DFT results

formula & symmetry & system & theory & remark & result & experimental value \\
\hline
PdCo2Si6 & P-3m1 & - & PET-OMat-S (machine-learned potential) & - & frequency of the lowest Γ-point optical mode (negative values denote imaginary frequencies) 74.94 cm-1 & - \\
bcc cobalt metal & - & - & LDA & - & density of states within about 0.2 eV of the Fermi energy 1.566 states/eV per atom; average Fermi velocity 2.952 10⁵ m/s; spin polarisation near the Fermi level -81.16 %; largest single-site spin moment (m_max) 1.707 μB & Co (Im-3m): ordered moment = 1.7 μB (film, for Co) \\
CNTi2 & P4/mmm & fixed Zr2CN cell & PBE & - & compression modulus 76 GPa & - \\
AgCs6CuO2 & P-6m2 & - & PET-OMat-S (machine-learned potential) & - & atomic volume 42.7 Å³ per atom & - \\
CsCl-type CdSc & - & at p = 1 GPa & PW91 & - & density of states within about 0.2 eV of the Fermi energy 1.066 states/eV per atom; average Fermi velocity 3.275 10⁵ m/s & - \\
ordered In0.4Ga0.6N & R3m & (0001) biaxial strain, ε = -2.4% & SevenNet-0+D3(BJ) (machine-learned potential) & - & atomic volume 12.7 Å³ per atom & - \\
C2Cr3N4Ti3 & P3m1 & - & LDA & - & heat of formation -1.11 eV atom⁻¹ & - \\
GeIr3Si2Ti3 & P-6 & (0001) biaxial strain, ε = +1% & PBE & - & calculated energy band gap 0.00 eV & - \\
ordered Hf0.5Zr0.5NiSi2 & Pm & - & PET-OMat-S (machine-learned potential) & - & heat of formation -0.58 eV atom⁻¹ & - \\
ordered EuSe0.5Te0.5 & P4/mmm & - & MACE-MPA-0 (machine-learned potential) & - & stiffness matrix element C44 18.82 GPa & - \\
F6Na2V & P-3m1 & - & PBE & doubtful: it includes the strain energy of another functional's geometry & heat of formation -2.81 eV atom⁻¹ & - \\
SiC (carborundum) & P3m1 & - & PBEsol & - & lattice parameter a 3.080 Å; unit-cell edge length c 12.60 Å; density 3.216 g/cm3; average nearest-neighbour interatomic distance 1.886 Å; shortest Si–X distance (X any atom) 1.885 Å & SiC (6H, P63mc): density = 3.21 g/cm³ \\
Cl2Li5N & R-3m & ε_[1-100] = -0.75%, uniaxial & optB88-vdW & - & atomic volume 13.9 Å³ per atom & - \\
AgLiSe & P4/nmm & (001) biaxial strain, ε = -1% & PBE0 & - & calculated min. direct gap 2.618 eV & - \\
GeSb2Te4 (GST-124) & R3m & - & rev-vdW-DF2 & - & atomic volume 32.3 Å³ per atom & - \\
ThTi2O6 (thorium titanate) & C2/c & ε_[010] = -0.5%, uniaxial & PBEsol & - & CBM effective mass 2.68 m_e & - \\